DFT results

| Compound | Symmetry | Case | Functional | Remark | Result | lab value |
|---|---|---|---|---|---|---|
| CrCuTe4 | No. 10 | -3% biaxial strain in the (100) plane | HSEsol | - | computed band-gap energy 0.0 eV | - |
| HfZrTa2Ge2 | No. 107 | +1% uniaxial strain along [110], other dimensions held | PBEsol | without LO-TO splitting | highest-frequency Γ mode without LO–TO splitting 241 1/cm | - |
| CsNa2H3 | No. 71 | - | LMBJ | - | computed direct gap Eg,dir 5.489 eV | - |
| YTiPdCu | No. 216 | - | SevenNet-0 (machine-learned potential) | doubtful: the cell is unstable against strain in DFT | VRH shear modulus G 10.72 GPa; Hill-averaged Young's modulus 30.98 GPa; elastic stiffness c11 112.8 GPa; elastic stiffness c12 84.67 GPa; elastic stiffness c44 8.94 GPa; νH 0.445 | - |
| HfWGa | Imma | - | PET-MAD-S 1.6 (machine-learned potential) | without LO-TO splitting | highest-frequency Γ mode without LO–TO splitting 307 1/cm | - |
| Sc6Tl2InS3 | No. 12 | - | HSE06 | - | mean atomic volume 21 Å³ per atom | - |
| CaPbC4N4S4 | C2 | - | HSE06 | - | average distance from the Ca site to its 4 nearest neighbors 2.513 Å | - |
| NiAl | No. 198 | - | OFR2 | - | formation enthalpy -0.6 eV per atom | NiAl (Pm-3m): formation enthalpy -28.1 kcal/mol (298 K) |
| KNO3 | No. 160 | +1% biaxial strain in the (10-10) plane | HSE06@PBE | - | computed direct gap Eg,dir 5.161 eV | - |
| CsVS2 | C2/c | on the lattice of CsVSe2 | r²SCAN | - | lowest zone-centre optic mode frequency (negative when imaginary) 24.72 1/cm | - |
| Ti3Se2S4 | No. 12 | at 2 GPa | LDA | - | density of states within about 0.2 eV of the Fermi energy 0.260 states/eV per atom | - |
| Nb2SiP | No. 99 | - | HSE12s | - | mean atomic volume 15 Å³ per atom | - |
| La2Ag6AlGa3 | P-6m2 | - | r²SCAN | - | formation enthalpy -0.3 eV per atom | - |
| MgScNiCu | No. 216 | - | PBEsol | - | density of states within about 0.2 eV of the Fermi energy 0.690 states/eV per atom; ⟨vF⟩ 5.255 10⁵ m/s; VRH shear modulus G 41.31 GPa; Hill-averaged Young's modulus 108.7 GPa; elastic stiffness c11 136.1 GPa; elastic stiffness c12 79.75 GPa | - |
| InGa3Al2N6 | No. 115 | - | PBEsol | - | VRH shear modulus G 95.85 GPa; Hill-averaged Young's modulus 244.6 GPa; elastic stiffness c11 344.5 GPa; elastic stiffness c12 56.94 GPa; elastic stiffness c13 145.8 GPa | - |
| SrHgSi | No. 194 | +2.4% uniaxial strain along [0001] | SOGGA | doubtful: the k-mesh, or the interpolation on it, may be too coarse | axial stress under uniaxial loading (tensile positive) 0.963 GPa | - |
| B4P2NSb | No. 115 | - | rev-vdW-DF2 | without LO-TO splitting | highest-frequency Γ mode without LO–TO splitting 818 1/cm | - |
| HfWTi2C4 | No. 160 | - | PET-OMAD-S (machine-learned potential) | - | formation enthalpy -0.7 eV per atom | - |
| V2GaC | No. 194 | -1.5% biaxial strain in the (0001) plane | HSE06 | without LO-TO splitting | highest-frequency Γ mode without LO–TO splitting 733 1/cm | - |
| BaAuGaGe2 | No. 119 | - | AM05 | - | density of states within about 0.2 eV of the Fermi energy 0.279 states/eV per atom | - |
| SrZn2O3 | No. 71 | - | rigid-ion Morse (force field) | without LO-TO splitting | highest-frequency Γ mode without LO–TO splitting 644 1/cm | - |
| Cd2Mn3SSe4 | No. 160 | - | MACE-MPA-0 (machine-learned potential) | not the ground state | lowest zone-centre optic mode frequency (negative when imaginary) 24.45 1/cm | - |
| CsRb4Cl5 | No. 71 | - | PET-OMAD-S (machine-learned potential) | - | formation enthalpy -2.0 eV per atom | - |
| TaCo | No. 221 | on the lattice of VCo | r²SCAN | - | density of states within about 0.2 eV of the Fermi energy 0.358 states/eV per atom; ⟨vF⟩ 5.779 10⁵ m/s; spin polarization near the Fermi level 39.54 %; max. atomic spin moment ms 1.506 μB | - |
| NbAgRu | No. 194 | - | MACE-MPA-0 (machine-learned potential) | - | formation enthalpy 0.4 eV per atom | - |
| Cs3ScF6 | I4/m | - | r²SCAN | - | conduction-band effective mass 0.48 m_0 | - |
| ZrMo2B2 | No. 139 | on the lattice of ZrV2B2 | TM | - | computed band-gap energy 0.0 eV | - |
| CaB2C2 | No. 140 | - | LDA | - | mean atomic volume 10 Å³ per atom | - |
| rocksalt ZrC | - | +1% uniaxial strain along [111] | r²SCAN | - | a-axis length 4.721 Å; density 6.518 g/cc; mean NN distance 2.360 Å; minimum distance from C to its nearest neighbors 2.360 Å; maximum distance from C to its first-shell neighbors 2.360 Å; mean transverse strain ε_trans -0.202 % | unstrained ZrC (B1 (NaCl), Fm-3m): a = 4.698 Å (MC_x); unstrained ZrC (Fm-3m): density 6730 kg/m³ |
| Ag2ZnSiSe3S | No. 31 | - | SCAN | doubtful: it includes the strain energy of another functional's geometry | mixing energy relative to Ag2ZnSiS4 and Ag2ZnSiSe4 in the Pmn21 structure -3.938 meV atom⁻¹ | - |
| orthorhombic NiGe | No. 62 | -2% biaxial strain in the (001) plane | r²SCAN | - | a-axis length 5.180 Å; b-axis length 3.394 Å; lattice parameter c 5.954 Å; density 8.332 g/cc; mean NN distance 2.317 Å; minimum distance from Ni to its nearest neighbors 2.317 Å | NiGe (Pnma): a = 5.4, b = 3.45, c = 5.85 Å (powder, X-ray diffraction, on the paper's own axes) |
| SrLaAg2Si2 | No. 164 | - | r²SCAN | - | mean atomic volume 24 Å³ per atom | - |